Simulation summary

r2SCAN gives FePtNi (space group I4mm, tetragonal) ((110) in-plane biaxial strain of +2.4%, no out-of-plane cell relaxation) (remark: without LO-TO splitting) a maximum zone-center phonon frequency (no LO-TO splitting) of 248 cm⁻¹.

r2SCAN predicts that Li$_{2}$HfIn$_{3}$ (space group P4/mmm, tetragonal) has a DOS within ~0.4 eV of E$_{F}$ of 0.365 states/eV per atom and a maximum zone-centre vibrational frequency of the computational cell of 335.1 cm⁻¹.

r2SCAN+D3(BJ) predicts that ZrSn$_{2}$S$_{3}$Se$_{3}$ (space group P3m1, trigonal) (uniaxially strained by +1.5% along [11$\bar{2}$0]) has a mean transverse strain ε$_{trans}$ of -0.371 %.

optB88-vdW predicts that SrAgIn$_{2}$ (space group R3m, rhombohedral) has an enthalpy of formation of -0.32 eV per atom.

r2SCAN gives BaMgAu (space group P4/nmm, tetragonal) a cell volume per atom of 30.7 Å³ per atom.

r2SCAN gives MgCoGe (space group P4/nmm) (+0.75% biaxial strain in the (001) plane) a unit cell dimension a of 3.885 angstrom, a lattice parameter c of 6.077 angstrom, a ρ$_{calc}$ of 5.643 g/cm^3, an average nearest-neighbour interatomic distance of 2.494 angstrom, a shortest bond length from Co to its first coordination sphere of 2.373 angstrom and a longest Co bond length in the first coordination shell of 2.373 angstrom. As measured, unstrained MgCoGe (P4/nmm) has a = 3.896, c = 6.193 Å (X-ray diffraction).

PBEsol gives Ga$_{4}$BAs$_{5}$ (space group I$\bar{4}$m2, tetragonal) (uniaxially strained by +1% along [100]) an elastic strain energy of 0.801 meV atom⁻¹ and a uniaxial stress (tension positive) of 1.235 GPa.

WC gives Ta3MoSnP3 (space group Amm2) (on the lattice of Ta3MoAsP3) a DOS within ~0.2 eV of E$_{F}$ of 0.397 states/eV per atom.